Calculated properties

Within PBE+D3(BJ), Sb2Se3 (space group Pnma) is found to have a lattice constant a of 11.68 Å, a lattice constant b of 3.987 Å, a lattice constant c of 11.32 Å, a density of 6.051 g/cm³, a mean distance to the nearest neighbour of 2.691 Å and a mean spacing of the layers of 5.839 Å. In experiments on Sb2Se3 (Pnma), a = 11.741, b = 3.962, c = 11.585 Å (orthorhombic, 40 K, Pnma setting, powder XRD, on the paper's own axes) and the density is 5.81 g/cm³ (orthorhombic). Within PBE+U, ZnNi3TiSiO8 (space group R3m) (remark: doubtful: it includes the strain energy of another functional's geometry) is found to have an energy of mixing from Ni4TiSiO8 and Zn4TiSiO8 in the F-43m structure of 0.225 meV/atom. The (010) face of orthorhombic titanium monosilicide (space group Cmmm, orthorhombic) (6.3 Å slab) was studied in WC, where its density of states within about 0.2 eV of the Fermi level equals 0.768 states/eV per atom. Within LAK, tetragonal Li2Sn5 (space group P4/mbm, tetragonal) (remark: doubtful) is found to have a density of states within about 0.4 eV of the Fermi level of 0.334 states/eV per atom. MnP-type PdSi (space group Pnma) was studied in GGA-PBE, where its lattice constant a equals 5.615 Å, its lattice constant b equals 3.473 Å, its lattice constant c equals 6.173 Å, its density equals 7.420 g/cm³, its mean distance to the nearest neighbour equals 2.456 Å and its shortest distance between two atoms equals 2.456 Å. In the lab, PdSi (Pnma) shows a = 5.599, b = 3.381, c = 6.133 Å (diffraction, on the paper's own axes) and a density of 7.62 g/cm³ (MnP type, X-ray density). WMoSe3Te (space group P3m1) was studied in HSE, where its theoretical widest gap near the Fermi level equals 0.827 eV and its theoretical gap between filled and empty levels equals 0.827 eV. Within GGA-PBE, the (111) face of cubic rubidium sulphide (4.5 Å slab) is found to have an electron affinity of 1.3 eV. Within LDA, a thin film exposing the (010) face of CoCuSi2 (~12 Å thick, indexed on the ordered crystal's axes, outermost Cu replaced by Pd) is found to have a work function of 4.6 eV. Within r²SCAN, monoclinic MgZnBi4O12 (space group Pm, monoclinic) is found to have a volume of 13 Å³/atom. The (001) surface of wolframite-type ScTaO4 (space group P2/c) (5.1 Å film) was studied in GGA-PBE, where its ionization potential equals 6.8 eV. Within SevenNet-l3i5 (machine-learned potential), rhombohedral Mg2In3GaO8 (space group R-3m, rhombohedral) is found to have a formation energy of -1.9 eV/atom. The (010) face of monoclinic InSn (space group C2/m, monoclinic) (9.9 Å slab) was studied in GGA-PBEsol, where its surface energy equals 0.5 J/m2. Within GGA-PBEsol, a thin film exposing the (100) face of LaCuAl3 (around 8 Å in thickness) is found to have a theoretical band gap of 0.0 eV. A thin film exposing the (010) face of digallium triselenide (approximately 12 Å thick, with Te on the outermost Se sites) was studied in GGA-PBEsol, where its theoretical smallest direct gap equals 1.178 eV. The (11-20) face of rhombohedral MoCoNiSi3 (space group R3m, rhombohedral) (5.7 Å slab) was studied in GGA-PBEsol, where its work function equals 4.6 eV. Within GGA-PBE, the (100) face of orthorhombic Al2GaPAs2 (space group Imm2, orthorhombic) (4.0 Å slab) is found to have an electron affinity of 3.7 eV.